Simulation summary

LaPb3Se4 (space group #65)
functional: MACE-MPA-0 (machine-learned potential)
remark: doubtful: it relaxed to a cell whose proportions differ from the given one's by over 8%
cell volume per atom: 30 A^3/atom

MgTi3Fe4 (space group R-3m)
functional: DFT (r2SCAN)
remark: doubtful
cell volume per atom: 14 A^3/atom

C23H25NO4 (space group #2)
functional: rVV10
remark: doubtful: the cell isn't fully relaxed
cell volume per atom: 9 A^3/atom
experiment: volume 9.66 Å³/atom (173 K, diffraction)

Hg5S4Te (space group #82)
functional: MACE-MPA-0 (machine-learned potential)
cell volume per atom: 29 A^3/atom

Al5Zn2Ti (space group #12), ε_biax = -1% in the (010) plane
functional: MACE-MPA-0 (machine-learned potential)
remark: doubtful
cell volume per atom: 15 A^3/atom

ZrAl2 (space group P6222)
functional: PET-OMat-S (machine-learned potential)
cell volume per atom: 19 A^3/atom

Au8Pt (space group #139)
functional: r²SCAN+SOC
cell volume per atom: 17 A^3/atom

CdMg2Te3 (space group #139)
functional: DFT-PBEsol
cell volume per atom: 26 A^3/atom

GaInSbAs (space group #8), under an applied pressure of 1 GPa
functional: DFT (r2SCAN)
cell volume per atom: 28 A^3/atom

TaV2Si6 (space group C222), +1.5% biaxial strain in the (001) plane
functional: DFT-PBEsol
cell volume per atom: 13 A^3/atom

Ge2H12Al2N2 (space group #14)
functional: r²SCAN+rVV10
cell volume per atom: 12 A^3/atom

Ag5Pt (space group #189)
functional: DFT (r2SCAN)
cell volume per atom: 17 A^3/atom

MnSeO4 (space group Cmcm), -2.25% biaxial strain in the (001) plane
functional: CHGNet 0.3.0 (machine-learned potential)
cell volume per atom: 14 A^3/atom
experiment: unstrained MnSeO4 (Pnma): volume 13.39 Å³/atom (diffraction)

AlPbBa2 (space group #160)
functional: DFT-PBEsol
cell volume per atom: 43 A^3/atom

Hf2Zr6ON (space group I4/mmm)
functional: DFT (r2SCAN)
cell volume per atom: 19 A^3/atom

Sn7Ir2Ca (space group #139)
functional: BLYP
cell volume per atom: 26 A^3/atom

LaCu2Ga (space group P63/mmc)
functional: DFT-PBEsol
cell volume per atom: 19 A^3/atom

Mg2TeO5 (space group #63)
functional: PET-OMat-S (machine-learned potential)
cell volume per atom: 13 A^3/atom

scheelite-type calcium selenate
functional: DFT-PBEsol
cell volume per atom: 12 A^3/atom

BiK2RbCs3As (space group #156)
functional: DFT (r2SCAN)
cell volume per atom: 48 A^3/atom

CdPd2MgSr (space group #119)
functional: DFT (LDA)
cell volume per atom: 21 A^3/atom

PtRuP (space group #216)
functional: DFT-PBEsol
cell volume per atom: 14 A^3/atom

MoLiNa2O3F3 (space group #146)
functional: hybrid DFT (HSE06)
cell volume per atom: 12 A^3/atom

PbTi2BaO6 (space group #123)
functional: DFT (r2SCAN)
cell volume per atom: 13 A^3/atom

γ-manganese monosulfide (space group #186), under an applied pressure of 0.5 GPa
functional: DFT (r2SCAN)
remark: not the ground state
cell volume per atom: 22 A^3/atom
experiment: MnS (F-43m) at ambient pressure: volume 21.95 Å³/atom (diffraction)

phosphorus trihydride (PH3) (space group #40)
functional: r²SCAN+D3(BJ)
cell volume per atom: 14 A^3/atom

oxygen (O) (space group #63)
functional: HSE06+D3
cell volume per atom: 12 A^3/atom

FeHf3 (space group #63), ε_biax = +2% in the (001) plane
functional: DFT (r2SCAN)
cell volume per atom: 19 A^3/atom

ZnPdPt2Mg4 (space group #166)
functional: DFT-PBEsol
cell volume per atom: 16 A^3/atom

LaSeCl (space group #62)
functional: MACE-MPA-0 (machine-learned potential)
cell volume per atom: 26 A^3/atom

Ta2ScLuO8 (space group #3)
functional: DFT-PBEsol
cell volume per atom: 12 A^3/atom

Ni4Nb3 (space group #139), ε_biax = +1.5% in the (110) plane
functional: DFT-PBEsol
cell volume per atom: 14 A^3/atom